First-principles data

Sn2NbZrS8 in Pm, #6
functional: HSE03
DOS near EF (about ±0.4 eV): 0.192 states/eV per atom

MoNb3CN2(100) slab in Immm, #71, 6.5 Å film
functional: r2SCAN meta-GGA
surface energy σ: 1.8 J m⁻²

hexagonal gadolinium oxysulphide
functional: DFT (PBEsol)
enthalpy of formation: -3.2 eV/atom
expt.: formation enthalpy -1744 kJ/mol (powder, average of compiled experimental values)

SrMnP in P4/nmm, Fe substituting for Mn, 1 in 8
functional: HSE06 hybrid DFT
remark: doubtful
ΔE_sub: 0.2 eV

NiRh4Sr2Sb3 in P-4m2, #115
functional: HSEsol
DOS near EF (about ±0.4 eV): 0.545 states/eV per atom
spin polarization P close to the Fermi level: -7.50 %
largest local magnetic moment (spin contribution): 0.987 μB

Mo6Ta5Zr in C2/m, #12, neutral missing Ta atom (v(Ta)) (site 2 of 3), 24-atom cell, from the pure elements
functional: SevenNet-l3i5 (machine-learned potential)
energy of formation: 3.4 eV

In4PAsSb2 in I-42m, #121, neutral interstitial As (As(i)), 32-atom cell, from the pure elements
functional: r2SCAN+D3(BJ)-ATM
remark: doubtful
energy of formation: 2.2 eV

Sn4GeS4Se6 in P3m1, #156, Bi-on-Sn substitution (Bi(Sn)) (site 2 of 4), 1 in 12
functional: DFT-LDA
calculated E_LUMO − E_HOMO: 0.000 eV

CoRuMgSi(110) slab in F-43m, #216, 6.2 Å film
functional: r2SCAN+rVV10
remark: doubtful: it includes the strain energy of another functional's geometry
surface energy σ: 2.1 J m⁻²

In2CdSeTe3 in P1, #1
functional: HSE06 hybrid DFT
calculated largest Eg near the Fermi energy: 1.673 eV
calculated E_LUMO − E_HOMO: 1.673 eV

ZnCdS2 in Pmm2, #25, neutral interstitial O atom (O(i)), 24-atom cell, from the pure elements
functional: r2SCAN meta-GGA
energy of formation: 0.0 eV

SrTa2Nb2O6 in P4/mmm, neutral O vacancy (4-fold site), 33-atom cell, from the pure elements
functional: HSE06 hybrid DFT
remark: doubtful: it includes the strain energy of another functional's geometry
energy of formation: 6.8 eV

Nb4Co3Ni5 in Amm2
functional: mTASK
net magnetic moment μ: 0.9 μB per atom

La4Sc in I4/mmm
functional: HSE06 hybrid DFT
remark: doubtful: it includes the strain energy of another functional's geometry
enthalpy of formation: 0.0 eV/atom

1T-TiS2 in P-3m1, Se substituting for S, 1 in 18
functional: optB88-vdW
calculated E_LUMO − E_HOMO: 0.000 eV

RhPd5 in P4/mmm, (110) surface, 7.7 Å film
functional: r2SCAN+D3(BJ)-ATM
WF: 5.1 eV

Al2Cu2NiIrTi2 in P-4m2, #115
functional: AM05
DOS near EF (about ±0.4 eV): 0.574 states/eV per atom

ZrCu2SSeTe in C2/m, #12
functional: PET-OMAD-S+D3(BJ) (machine-learned potential)
bulk modulus B0: 51 GPa

Rh5TiAs in P4/mmm, #123, Ir-on-Rh substitution (Ir(Rh)) (11-fold site), 1 in 20
functional: HISS
DOS near EF (about ±0.4 eV): 0.445 states/eV per atom

MoWGe2Si2(110) slab in P4/mmm, #123, 4.6 Å film
functional: HSE06 hybrid DFT
remark: doubtful: it includes the strain energy of another functional's geometry
surface energy σ: 2.3 J m⁻²

Ga2PdPtZr2(11-20) slab in P-6m2, #187, 4.5 Å film
functional: DFT (PBEsol)
WF: 4.5 eV

Cu2UGe2(100) slab in I4/mmm, #139, 6.0 Å film
functional: CHGNet 0.3.0 (machine-learned potential)
surface energy σ: 1.0 J m⁻²

Cd4Mg2SSe5 in Pm, #6, neutral missing Se atom (v(Se)) (site 5 of 5), 48-atom cell, from the pure elements
functional: PET-MAD-S 1.6 (machine-learned potential)
energy of formation: 4.0 eV

Ag2GeS2Te in Imm2
functional: r2SCAN+SOC
remark: doubtful: it includes the strain energy of another functional's geometry
enthalpy of formation: -0.2 eV/atom

Pt5Ag6 in C2/m, (001) surface, 13.3 Å film
functional: HSE12
DOS near EF (about ±0.2 eV): 0.337 states/eV per atom

In2Ag5Au in Pbam, #55, neutral In antisite on the Ag site (In(Ag)) (site 2 of 3), 32-atom cell
functional: r2SCAN meta-GGA
DOS near EF (about ±0.4 eV): 0.283 states/eV per atom

InZnCoZr in F-43m, #216, neutral missing In atom (v(In)), 32-atom cell, from the pure elements
functional: HSE06 hybrid DFT
remark: doubtful: it includes the strain energy of another functional's geometry
energy of formation: 1.2 eV

Cu5Pt6As in Immm, #71, neutral Pt antisite on the Cu site (Pt(Cu)) (site 1 of 3), 36-atom cell
functional: DFT (PBEsol)
DOS near EF (about ±0.4 eV): 0.514 states/eV per atom

ZnCdMgSe3 in Cm, #8, neutral missing Zn atom (v(Zn)), 36-atom cell
functional: DFT (PBEsol)
remark: doubtful: the moment doesn't fit the electron count, so bands are partly filled on this k-mesh
total spin moment ms of the cell: 1.418 μB
largest local magnetic moment (spin contribution): 0.162 μB

CdAs2 (cadmium diarsenide) in P21/c, #14, (010)-oriented surface, 8.0 Å film
functional: DFT (PBEsol)
calculated energy gap: 0.1 eV
expt.: bulk CdAs2 (tetragonal, I4122): band gap 1.0 eV

Zr3ScIr6In4 in Pm
functional: DFT (PBEsol)
enthalpy of formation: -0.6 eV/atom

In3Ag2Au3 in P63/mcm, #193, Ni-on-Ag substitution (Ni(Ag)), 1 in 8
functional: r2SCAN meta-GGA
DOS near EF (about ±0.4 eV): 0.294 states/eV per atom